According to PBEsol, LaRh2Zn4 (space group I4/mmm) has a resistivity ρ at 300 K of 29.8 micro-ohm cm. At the HSE06 level, ordered Mg0.5Cd0.5Te0.25S0.75 (space group Cm) shows a heat of formation of -1.05 eV per atom. At the SevenNet-0 (machine-learned potential) level, WMo5Al2 (space group P-4m2) shows a Hill-averaged shear modulus G_H of 92.07 GPa, an isotropic Young's modulus in the Voigt–Reuss–Hill (VRH) scheme of 245.7 GPa, a C11 of 404.7 GPa, a C12 of 162.4 GPa, a C13 of 166.1 GPa and a C33 of 427.9 GPa. At the HSEsol level, MnGa (space group P213) shows a calculated bandgap of 0.00 eV. According to LDA, SrCuSn (space group P63/mmc) (constrained to the SrCuGe lattice) has a density of states within about 0.2 eV of the Fermi energy of 0.706 states/eV per atom. According to CAM-B3LYP, MgZn2O3 (space group P31m) has a calculated E_g (direct) of 6.394 eV. As measured, MgZn2O3 (alloy, P63mc) has a band gap of 3.99 eV (film, optical transmission). At the HSE06 level, ordered Zr0.5Ti0.5ZnCuIn (space group P-4m2) shows a heat of formation of -0.10 eV per atom. According to r²SCAN, LaAl2Si2 (space group P-3m1) (biaxially strained by +3% in the (0001) plane) has a perpendicular strain ε_⊥ along the (0001) normal of -2.236 %. At the LDA level, Pt4Sn (space group I4/m) shows a volume of 15.7 Å3/atom. According to r²SCAN, YSc2AlN4 (space group R-3m) (at 3 GPa) (remark: without LO-TO splitting) has a highest optical phonon frequency at Γ of 696 1/cm. At the B3PW91 level, NaTaF6 (sodium hexafluorotantalate) (space group Fm-3m) shows a calculated E_g (direct) of 8.759 eV. At the PBEsol level, ordered Mg0.2Hg0.4Zn0.4Se (space group I-4m2) shows a volume of 25.6 Å3/atom. According to r2SCAN-L, Na2CdSiSe4 (space group I-4) has a hole conductivity effective mass (directional harmonic mean) of 1.119 mₑ. At the LDA level, Co4MnFe3 (space group Im-3m) (remark: doubtful: it includes the strain energy of another functional's geometry) shows a formation energy referenced to the Pm-3m phases of CoFe and CoMn of -13.03 meV per atom. According to r²SCAN, HfTiC (space group Pmn21) has an electron-phonon mass enhancement parameter λ of 0.392 and a mean free path l_e of conduction electrons at 300 K of 4.625 nm. According to PBEsol, In3B2P2As3 (space group R3m) (remark: without LO-TO splitting) has a highest optical phonon frequency at Γ of 699 1/cm. According to r²SCAN, LaRuIrGa2 (space group I-4m2) has a ρ_0λ along c of 32.76 10⁻¹⁶ Ω m². According to PBEsol, TaWMo2As4 (space group Amm2) has a lowest optical phonon frequency at Γ (imaginary shown as negative) of 79.94 1/cm, an electron-phonon mass enhancement parameter λ of 0.268 and a mean free path l_e of conduction electrons at 300 K of 8.361 nm. At the HSE06 level, BiAlO3 (space group Cm) (constrained to the BiGaO3 lattice) shows a calculated E_g (direct) of 4.181 eV. At the optB86b-vdW level, Ba2LaZrO6 (space group C2/m) (remark: doubtful: it includes the strain energy of another functional's geometry) shows a heat of formation of -3.22 eV per atom. At the revTPSS level, Sc4Ru3Ir (space group Im-3m) shows a density of states within about 0.4 eV of the Fermi energy of 0.740 states/eV per atom. At the r²SCAN level, Ni5Ag (space group P4/mmm) shows a magnetic moment of 0.58 μ_B/atom. According to r²SCAN, Ta2W3Ru4 (space group P-3m1) has a heat of formation of 0.02 eV per atom. At the optB86b-vdW level, Sc2MoAlGa2 (space group C2/m) shows a density of states within about 0.4 eV of the Fermi energy of 0.716 states/eV per atom. At the PBEsol level, KNa2VO4 (space group I-42m) (under 2.5 GPa pressure) shows a volume of 14.2 Å3/atom. At the PBEsol level, Mg2CdZn3Se6 (space group P3m1) shows a heat of formation of -0.68 eV per atom. At the HSE06 level, Cs2HfBr6 (space group P-3m1) shows a calculated E_g (direct) of 4.396 eV. According to r2SCAN+SOC, Cd3Zn2Sn (space group P4/mmm) (remark: doubtful) has a density of states within about 0.2 eV of the Fermi energy of 0.364 states/eV per atom. At the MACE-MPA-0 (machine-learned potential) level, Ba3Mg3AsP2H3 (space group R3) (remark: without LO-TO splitting) shows a highest optical phonon frequency at Γ of 883 1/cm. According to HSE12s, WNb2VC4 (space group Pmm2) has a density of states within about 0.2 eV of the Fermi energy of 0.535 states/eV per atom. At the r²SCAN level, Al3P2As (space group C222) (at 3 GPa) shows a longest P–neighbour distance in the first coordination sphere of 2.360 Å and a ΔV/V_0 of -3.208 %. At the r²SCAN level, β-cristobalite silicon(IV) oxide (space group I-42d) ([110] axis strained uniaxially by +1%) shows a unit-cell parameter a of 4.994 Å, a c lattice constant of 7.311 Å, a crystal density of 2.189 g/cm³, a mean distance to the closest neighbouring atom of 1.613 Å, a shortest Si–neighbor distance in the first coordination shell of 1.613 Å and a longest Si–neighbour distance in the first coordination sphere of 1.613 Å. In the lab, unstrained SiO2 (amorphous, fused quartz glass) shows a density of 2.2 g/cm³ (293 K). In the lab, unstrained SiO2 (β-cristobalite, I-42d) shows a = 5.07, c = 7.17 Å.